WTiV2O8 (C2/m), +3% uniaxial strain along [100] by PBE -> a-axis length 9.651 Å, lattice parameter b 5.839 Å, c-axis length 4.594 Å, mass per unit volume 5.923 g/cm3, nearest-neighbor distance averaged over all atoms 1.959 Å, shortest bond length from V to its first coordination sphere 1.954 Å
Ti5Se4 (I4/m) by r2SCAN -> a-axis length 9.680 Å, c-axis length 3.496 Å, mass per unit volume 5.628 g/cm3, nearest-neighbor distance averaged over all atoms 2.600 Å, shortest bond length from Ti to its first coordination sphere 2.589 Å, first-shell Ti bond distance (max.) 2.847 Å
In3Ga5Te3Se5 (P3m1), +1.5% biaxial strain in the (0001) plane by PBE+D3(BJ) -> a-axis length 4.038 Å, c-axis length 32.53 Å, mass per unit volume 5.315 g/cm3, nearest-neighbor distance averaged over all atoms 2.601 Å, shortest bond length from Se to its first coordination sphere 2.556 Å, first-shell Se bond distance (max.) 2.664 Å
Th2N2BrCl (P21/m), -1.5% biaxial strain in the (001) plane by r2SCAN -> a-axis length 7.245 Å, lattice parameter b 4.033 Å, c-axis length 8.273 Å, mass per unit volume 8.345 g/cm3, nearest-neighbor distance averaged over all atoms 2.630 Å, shortest bond length from Br to its first coordination sphere 3.282 Å
Al2TaNbN4O2 (P1), +1% biaxial strain in the (001) plane by PBE -> a-axis length 5.506 Å, lattice parameter b 5.892 Å, c-axis length 5.798 Å, mass per unit volume 4.132 g/cm3, nearest-neighbor distance averaged over all atoms 1.841 Å, shortest bond length from Al to its first coordination sphere 1.773 Å
Pb2HfZrO6 (P4/mmm), at 5 GPa by PBE -> a-axis length 4.129 Å, c-axis length 8.261 Å, mass per unit volume 9.197 g/cm3, nearest-neighbor distance averaged over all atoms 2.231 Å, average nearest-neighbor distance at the 6-coordinate Zr site 2.069 Å
rock-salt LiCl (Fm-3m) by PBE -> a-axis length 5.142 Å, mass per unit volume 2.071 g/cm3, nearest-neighbor distance averaged over all atoms 2.571 Å, shortest Li–X distance (X any atom) 2.571 Å; vs expt.: a = 5.132 Å (rock salt, X-ray diffraction), density = 2.1 g/cm³ (given as relative density)
EuWC2 (Pnma) by PBE+U -> a-axis length 5.820 Å, lattice parameter b 3.852 Å, c-axis length 10.51 Å
ZnCdAl4Se8 (C2) by r2SCAN -> a-axis length 8.032 Å, lattice parameter b 10.87 Å, c-axis length 8.044 Å, mass per unit volume 4.339 g/cm3, nearest-neighbor distance averaged over all atoms 2.419 Å, lattice parameter β (conventional cell) 90.04 degrees
ReMoO6 (P4/mmm) by PBEsol -> a-axis length 3.764 Å, c-axis length 7.542 Å, mass per unit volume 5.875 g/cm3, nearest-neighbor distance averaged over all atoms 1.870 Å, shortest bond length from Mo to its first coordination sphere 1.882 Å, first-shell Mo bond distance (max.) 1.922 Å
Mg2CdZnO4 (Pm), -0.8% biaxial strain in the (001) plane by PBE -> a-axis length 5.347 Å, lattice parameter b 3.334 Å, c-axis length 5.941 Å, mass per unit volume 4.554 g/cm3, nearest-neighbor distance averaged over all atoms 2.007 Å, shortest bond length from Zn to its first coordination sphere 1.986 Å
BrF3 (Cmc21), +1% biaxial strain in the (001) plane by PBE+D3(BJ) (remark: doubtful) -> a-axis length 5.731 Å, lattice parameter b 8.008 Å; vs expt.: BrF3 (Cmc21): a = 5.315, b = 7.305, c = 6.624 Å (diffraction, on the paper's own axes)
NbMoS3Se (P3m1), at 1.5 GPa by r2SCAN+D3(BJ) -> a-axis length 3.264 Å, c-axis length 12.18 Å, mass per unit volume 5.379 g/cm3, nearest-neighbor distance averaged over all atoms 2.451 Å, shortest bond length from Se to its first coordination sphere 2.569 Å, first-shell Se bond distance (max.) 2.569 Å
MgZn2O3 (Cmc21), -2% uniaxial strain along [010] by PBEsol -> a-axis length 3.290 Å, lattice parameter b 16.49 Å, c-axis length 5.214 Å, mass per unit volume 4.767 g/cm3, nearest-neighbor distance averaged over all atoms 1.966 Å, shortest bond length from Zn to its first coordination sphere 1.965 Å
MnVO2S2 (Pm) by PBEsol -> a-axis length 5.074 Å, lattice parameter b 2.964 Å, c-axis length 5.110 Å, mass per unit volume 4.365 g/cm3, nearest-neighbor distance averaged over all atoms 1.986 Å, lattice parameter β (conventional cell) 90.91 degrees
CuPt-type InGaAs2 by PBEsol -> a-axis length 4.156 Å, c-axis length 20.43 Å, mass per unit volume 5.452 g/cm3, nearest-neighbor distance averaged over all atoms 2.500 Å
Ti4CN3 (Pmmm) by PBEsol -> a-axis length 2.989 Å, lattice parameter b 4.218 Å, c-axis length 5.987 Å, mass per unit volume 5.401 g/cm3, nearest-neighbor distance averaged over all atoms 2.106 Å, shortest bond length from Ti to its first coordination sphere 2.104 Å
Nb3Cr2N5 (C2/m) by PBE -> a-axis length 9.587 Å, lattice parameter b 4.311 Å, c-axis length 6.816 Å, mass per unit volume 7.442 g/cm3, nearest-neighbor distance averaged over all atoms 2.102 Å, lattice parameter β (conventional cell) 134.2 degrees
InCuH2O2 (C2), at 12 GPa by PBEsol -> a-axis length 7.813 Å, lattice parameter b 5.003 Å, c-axis length 2.868 Å, mass per unit volume 6.326 g/cm3, nearest-neighbor distance averaged over all atoms 1.386 Å, shortest bond length from H to its first coordination sphere 1.004 Å
TiVO4 (Pc) by PBEsol -> a-axis length 5.415 Å, lattice parameter b 4.562 Å, c-axis length 5.399 Å, mass per unit volume 4.479 g/cm3, nearest-neighbor distance averaged over all atoms 1.854 Å, lattice parameter β (conventional cell) 115.2 degrees
Hf3Ge2 (P4/mbm) by r2SCAN -> a-axis length 7.115 Å, c-axis length 3.702 Å, mass per unit volume 12.06 g/cm3, nearest-neighbor distance averaged over all atoms 2.701 Å, shortest bond length from Ge to its first coordination sphere 2.630 Å, first-shell Ge bond distance (max.) 2.843 Å; vs expt.: a = 7.06, c = 3.72 Å (U3Si2 type)
Hf2Zr (P-3m1), at 1 GPa by PBE -> a-axis length 3.203 Å, c-axis length 15.26 Å, mass per unit volume 10.98 g/cm3, nearest-neighbor distance averaged over all atoms 3.132 Å, average nearest-neighbor distance at the 12-coordinate Zr site 3.186 Å
Sr4Co2In2O9 (Fmmm) by PBE+U -> a-axis length 8.248 Å, lattice parameter b 8.462 Å, c-axis length 15.61 Å
VReS2Te2 (P-6m2), at 1 GPa by rev-vdW-DF2 -> a-axis length 3.376 Å, c-axis length 12.65 Å, mass per unit volume 7.402 g/cm3, nearest-neighbor distance averaged over all atoms 2.540 Å, average nearest-neighbor distance at the 6-coordinate V site 2.662 Å
Sb2Co2Ga2O9 (Pbam) by PBE+U -> a-axis length 7.920 Å, lattice parameter b 8.019 Å, c-axis length 5.857 Å
Ni4SbB3O10 (Cm) by PBE+U -> a-axis length 7.601 Å, lattice parameter b 15.71 Å, c-axis length 3.187 Å, lattice parameter β (conventional cell) 101.1 degrees
Hf4ZrS10, ultrathin sheet, +2% uniaxial strain in its plane, at right angles to a shortest lattice vector by LDA -> a-axis length 3.562 Å, lattice parameter b 31.54 Å, nearest-neighbor distance averaged over all atoms 2.516 Å, vertical height h between the lowest and highest atoms 2.861 Å, shortest bond length from Zr to its first coordination sphere 2.526 Å, first-shell Zr bond distance (max.) 2.549 Å
Hf3ZrSe3STe4 (Cm), +0.8% uniaxial strain along [010] by PBE+D3(BJ) -> a-axis length 26.33 Å, lattice parameter b 3.808 Å, c-axis length 6.541 Å, mass per unit volume 7.343 g/cm3, nearest-neighbor distance averaged over all atoms 2.702 Å, shortest bond length from S to its first coordination sphere 2.515 Å
B2 RhAl, at 5 GPa by r2SCAN -> a-axis length 2.956 Å, mass per unit volume 8.351 g/cm3, nearest-neighbor distance averaged over all atoms 2.560 Å, shortest bond length from Rh to its first coordination sphere 2.560 Å, first-shell Rh bond distance (max.) 2.560 Å, relative change in volume ΔV/V_0 -2.182 %; vs expt.: RhAl (CsCl type, Pm-3m) at ambient pressure: a = 2.98 Å; RhAl (Pm-3m) at ambient pressure: density = 8.1 g/cm³ (X-ray)
InGa6Sb7 (R3m), +2% uniaxial strain along [11-20] by PBE -> a-axis length 4.444 Å, c-axis length 75.76 Å, mass per unit volume 5.260 g/cm3, nearest-neighbor distance averaged over all atoms 2.703 Å, shortest bond length from Ga to its first coordination sphere 2.689 Å, first-shell Ga bond distance (max.) 2.728 Å
Cd3Hg2Te5 (R3m) by PBE -> a-axis length 4.696 Å, c-axis length 57.36 Å, mass per unit volume 6.259 g/cm3, nearest-neighbor distance averaged over all atoms 2.871 Å, shortest bond length from Cd to its first coordination sphere 2.867 Å, first-shell Cd bond distance (max.) 2.873 Å
HfZr2TiO8 (Cm), -3.6% uniaxial strain along [100] by r2SCAN -> a-axis length 10.69 Å, lattice parameter b 3.986 Å, c-axis length 7.946 Å, mass per unit volume 5.565 g/cm3, nearest-neighbor distance averaged over all atoms 2.009 Å, shortest bond length from Ti to its first coordination sphere 1.945 Å